Calculated properties

LDA run on AlInGa4Se3S3 in Cm finished: formation enthalpy = -0.68 eV atom⁻¹
PBE run on bcc elemental silver finished: volume = 17.8 Å^3/atom [measured: Ag (Fm-3m): volume = 16.87 Å³/atom (diffraction)]
TPSS run on Sb4SSe5, neutral V_Se (site 2 of 3) in a sheet, 20-atom cell, chemical potentials of the pure elements (remark: doubtful: it includes the strain energy of another functional's geometry) finished: ΔE_f = 1.33 eV
rVV10 run on SnCuO2 in Cm finished: density of states at the Fermi level = 0.268 states/eV per atom
SevenNet-0 (machine-learned potential) run on Mg2InGa3O8 in R-3m, neutral V_O (next to 2 Ga, 1 In and 1 Mg), 28-atom cell, chemical potentials of the pure elements finished: ΔE_f = 5.10 eV
PBEsol run on NaCl-type tin monoselenide (1 1 0), film thickness 6.3 Å finished: average nearest-neighbor distance = 2.893 angstrom, film thickness (nucleus to nucleus) = 3.983 angstrom, closest atom–atom distance = 2.889 angstrom
PBEsol run on InGaAl2N4 in P-42m, neutral In-on-Al antisite, 32-atom cell, from the pure elements finished: ΔE_f = 3.10 eV
PBE run on In2PSb (11-20) in P3m1, film thickness 4.4 Å finished: electron affinity χ = 3.58 eV
PBEsol run on tantala (0 1 0) in Cmmm, film thickness 6.5 Å finished: surface energy σ = 0.77 J/m2
MACE-MPA-0 (machine-learned potential) run on Al3PAsSb (11-20) in P3m1, film thickness 8.2 Å finished: surface energy σ = 0.54 J/m2
PBE run on GaAl3As4 in Amm2, neutral V_As (next to 4 Al), periodic cell with 32 atoms (remark: doubtful) finished: net spin magnetic moment per cell = 0.445 μ_B, maximum site-projected spin moment = 0.151 μ_B
PBEsol run on NaAlO2 in P41212 finished: electron effective mass = 0.42 m0
PBE run on Ti2GeSi3 in C2221, As_Ge, substituted fraction x = 1/4 (remark: doubtful: it includes the strain energy of another functional's geometry) finished: substitution energy E_sub = -0.28 eV
LDA run on epsilon-titanium monoxide (10-10), film thickness 7.1 Å finished: near-Fermi-level density of states (DOS, window half-width ≈ 0.2 eV) = 0.723 states/eV per atom
PBEsol+D3(BJ) run on barium chloride, film, in (110) orientation,, thickness ≈ 10 Å, Pb substituted for the outermost Ba finished: VBM depth below vacuum = 6.84 eV
PBE+D3(BJ) run on antimony(III) telluride in Pnma finished: volume = 31.7 Å^3/atom [measured: Sb2Te3 (R-3m): volume = 31.24 Å³/atom (diffraction)]
HSE06@PBE run on WMo3Se4Te4 in P3m1 (remark: doubtful: the step to a band edge, which was taken from another method's bands, may not hold here) finished: calculated width of the largest electronic gap close to E_F = 0.889 eV, calculated energy of the lowest unoccupied state relative to the highest occupied state = 0.889 eV
PBE run on Al3Ir in P63/mmc, Cu_Al, substituted fraction x = 1/36 finished: substitution energy E_sub = -0.41 eV
LDA run on C54 titanium disilicide (0 1 0) in Fddd, film thickness 10.3 Å finished: near-Fermi-level density of states (DOS, window half-width ≈ 0.2 eV) = 0.525 states/eV per atom
MS2 run on Ta2Pt2SSe7 in Pm (remark: doubtful: it includes the strain energy of another functional's geometry) finished: formation enthalpy = -0.52 eV atom⁻¹
PBE run on Sc2PBr3 in P4/mmm, neutral Br_i, periodic cell with 24 atoms finished: near-Fermi-level density of states (DOS, window half-width ≈ 0.4 eV) = 0.242 states/eV per atom
optB86b-vdW run on V3B2 in P4/mbm finished: near-Fermi-level density of states (DOS, window half-width ≈ 0.2 eV) = 0.361 states/eV per atom
PBEsol run on NiAl2 in P-3m1, neutral V_Al, periodic cell with 27 atoms finished: near-Fermi-level density of states (DOS, window half-width ≈ 0.4 eV) = 0.461 states/eV per atom
LDA run on ThCo2As2, film, in (100) orientation,, about 8 Å thick, orientation given in the ordered crystal's axes, with nickel in place of the outermost cobalt finished: net magnetization = 0.01 μ_B/atom
PET-MAD-S 1.6 (machine-learned potential) run on NaLiMg2F6 in Amm2 finished: formation enthalpy = -3.51 eV atom⁻¹
r²SCAN run on rubidium hexafluoroarsenate (11-20) in R-3, film thickness 3.8 Å finished: VBM depth below vacuum = 9.69 eV
PBE run on HfZrSn2Si4O16 in P-4m2 finished: electron effective mass = 0.42 m0
r²SCAN run on TiW7 in Cmmm, Ta substituting for W (site 1 of 4), 14.3% Ta finished: lattice parameter a = 3.182 angstrom, unit cell dimension b = 4.508 angstrom, c = 18.01 angstrom, average of the 8 shortest interatomic distances from the doping site = 2.783 angstrom, relative change in mean atomic volume = 1.425 %
r²SCAN run on BeZn2S2Se (11-20) in P3m1, film thickness 5.6 Å finished: electron affinity χ = 3.58 eV
PBEsol run on Be3Te2S in Cc finished: formation enthalpy = -0.55 eV atom⁻¹
PBE0@PBE run on YLuCl6 in P-6, neutral O_i, periodic cell with 24 atoms finished: calculated width of the largest electronic gap close to E_F = 5.931 eV, calculated energy of the lowest unoccupied state relative to the highest occupied state = 5.931 eV
PBE run on t-zirconium dioxide (1 0 0), film thickness 3.6 Å finished: electron affinity χ = 2.67 eV [measured: ZrO2 (phase not stated): electron affinity = 2.4 eV]